triclinic BaBeO6Si2 (P1, triclinic) was studied in r²SCAN, where its V/N equals 12.2 A^3/atom.

Within r²SCAN, orthorhombic NiSSi (Pca21, orthorhombic) is found to have a V/N of 13.9 A^3/atom.

Experimentally, Fe2O3 (trigonal, R-3c) has a density of 5240 kg/m³ (293 K). Fe2O3 (Cmc21) was studied in r2SCAN+U, where its calculated density equals 3.34 g/cm3 and its decomposition energy (negative if stable) equals 145 meV per atom.

Within HSE06, orthorhombic BaIO2Tl (Cmcm, orthorhombic) is found to have a V/N of 27.0 A^3/atom.

cubic K2LiAlF6 (Fm-3m) was studied in HSE06, where its calculated smallest direct gap equals 10.37 eV.

Within r²SCAN, orthorhombic CsNaSe3Zr (Cmcm, orthorhombic) is found to have a calculated density of 4.50 g/cm3, a decomposition energy (negative if stable) of 172 meV per atom and a cohesive energy of the solid of 3.93 eV per atom.

inverse spinel CuFe2O4 (Imma) (double counting: following, kelvin: 600) was studied in PBEsol+DMFT at 600 K, paramagnetic, where its Eg (DMFT, paramagnetic) equals 2.9 eV, its largest screened local moment along one axis from paramagnetic DMFT equals 4.7 Bohr magnetons and its highest DMFT-calculated instantaneous local moment along the quantization axis equals 4.74 Bohr magnetons.

Experimentally, PtSb2 (Pa-3) has a band gap of 0.11 eV (pyrite). Within HSE06, geversite (PtSb2) is found to have a calculated Eg of 0.05 eV.

Experiment gives MoO4Zn (wolframite, P2/c) a band gap of 3.22 eV. Within HSE06, rhombohedral MoO4Zn (R-3, rhombohedral) is found to have a calculated smallest direct gap of 4.94 eV.

Within r2SCAN+rVV10, PdTa2Se6 (C2/m) is found to have a calculated isolated monolayer bandgap of 0.00 eV.

monoclinic F2LiO2V (P2/c, monoclinic) was studied in r2SCAN+U, where its calculated density equals 3.35 g/cm3 and its decomposition energy (negative if stable) equals 36 meV per atom.

orthorhombic NSeU (Cmce, orthorhombic) was studied in r²SCAN (remark: the magnetic order is undecided), where its net spin moment equals 0.67 μB/atom.

Experiment gives AlO4P (P3221) an electronic permittivity of 2.32 (in the basal plane, optical value quoted from Weber's handbook). Within r²SCAN, low-cristobalite AlO4P is found to have an electronic part of the relative permittivity at the r²SCAN level of 2.15.

Within r²SCAN, orthorhombic As2K2Pt (Pnma, orthorhombic) is found to have a net spin moment of 0.00 μB/atom.

Within r2SCAN+U, monoclinic Co3Cs2F12 (C2/m, monoclinic) (remark: the magnetic order is undecided) is found to have a net spin moment of 0.06 μB/atom.

Within r²SCAN, tetragonal BaPtSm (P4/nmm, tetragonal) (remark: 4f moments left out; the magnetic order is undecided) is found to have a net spin moment of 0.05 μB/atom.

Within r²SCAN, tetragonal LiNaPt2Zn4 (P4/mmm, tetragonal) is found to have a net spin moment of 0.00 μB/atom.

Within r²SCAN, Ni2ZnB (Cmcm) (no spin) is found to have a B0 of 172 GPa.

Within PBEsol, Sc2TcRu (Fm-3m) is found to have a formation energy per atom of -0.23 eV per atom.

Within r2SCAN+U, CoPa2O6 (Pbcn) is found to have a G of 73 GPa and a modulus of elasticity in tension of 195 GPa.

Within PBE, orthorhombic Cu2HfLi2Se4 (P222, orthorhombic) is found to have a net spin moment of 0.00 μB/atom.

Within r2SCAN+U, monoclinic F8FeRu (C2/m, monoclinic) is found to have a V/N of 15.6 A^3/atom.

Within r²SCAN, cubic Al2NiOs (Fm-3m, cubic) is found to have a calculated density of 9.91 g/cm3, a decomposition energy (negative if stable) of 0 meV per atom, a cohesive energy of the solid of 5.56 eV per atom and a DOS at the Fermi level of 0.46 per eV per atom.

trigonal Cl6CrMnNa (P-31c, trigonal) was studied in PBE, where its calculated Eg equals 1.25 eV.

Within PBE, Th7Ni3As14 (Imm2) (compare: mixture) is found to have a V_atom (PBE) of 22.08 A^3/atom and a formation energy ΔEf at the Perdew–Burke–Ernzerhof level of -0.979 eV per atom.

Within r²SCAN, tetragonal BiGeLiO4 (I-4, tetragonal) is found to have a formation energy per atom of -1.69 eV per atom.

cubic B6Yb (Pm-3m, cubic) was studied in r²SCAN, where its net spin moment equals 0.00 μB/atom.

Within r²SCAN, tetragonal O8Pa2Pb3 (P4/mmm, tetragonal) is found to have a net spin moment of 0.00 μB/atom.

BaYCo2O5 (P4/mmm) was studied in r2SCAN+U, where its formation energy per atom equals -2.38 eV per atom.

Within r²SCAN, monoclinic F6FePd (P2/c, monoclinic) is found to have a max. atomic moment of 3.88 Bohr magnetons, a saturation magnetic polarisation Js of 0.00 T and a ferromagnetic stabilization energy relative to the lowest competing magnetic order of -29.2 meV per magnetic atom.

Within r2SCAN+U fit to orders, orthorhombic BiCoO3 (Pbcm, orthorhombic) (transition: Néel) is found to have a Curie-Weiss temperature from energy mapping of -629 K, a magnon bandwidth from energy mapping of 84 meV and a magnon speed from a fit to the energies of magnetic configurations of 31.1 km s⁻¹.

monoclinic Co2Mn3NiO8 (C2/m, monoclinic) was studied in r²SCAN, where its V/N equals 10.2 A^3/atom.